DFT results

crystal & symmetry & system & experimental value & method & remark & computed direct band gap [eV] \\
\hline
LaAgO₂ & R3̄m & - & - & HSE06@PBE & - & 4.434 \\
1T-tin(IV) selenide & - & - & smallest direct gap 1.62 eV (CdI2 type (C6), direct transition, optical absorption) & LDA & - & 0.664 \\
ordered Na₀.₅Li₀.₅NbO₃ & R3 & +1% isotropic strain within the (112̄0) plane & - & vdW-DF-C09 & - & 3.014 \\
PbZrO₂Se & P4/mmm & under 12 GPa pressure & - & r2SCAN & - & 1.221 \\
MgZn₅O₆ & P4̄m2 & - & - & HSE06@PBE & - & 2.641 \\
ScIn2GaN4 & P3m1 & - & - & HSE06 & - & 1.822 \\
Al₂MoO₆ & P4₂/mnm & - & - & PBE & - & 0.863 \\
Ba₂YInSe₅ & Cmc2₁ & +4.5% isotropic strain within the (001) plane & unstrained Ba2YInSe5 (Cmc21): band gap 2.31 eV (powder, diffuse reflectance) & PBEsol & - & 0.829 \\
Sb2Se3 & - & sheet & - & HSE06@PBE & - & 1.306 \\
rhombohedral barium titanium oxide & R3m & -3% uniaxial strain parallel to [0001] & unstrained BaTiO3 (tetragonal, P4mm): smallest direct gap 3.05 eV (single crystal, 298 K, from k^2 extrapolation, optical absorption edge) & GW (G0W0@PBE) & - & 3.608 \\
rutile stannic oxide & P4₂/mnm & +1.6% isotropic strain within the (001) plane & unstrained SnO2 (tetragonal, P42/mnm): band gap 3.6 eV & PBEsol & doubtful & 0.745 \\
SnWO₅ & I4mm & under 6 GPa pressure & - & PBEsol & - & 2.517 \\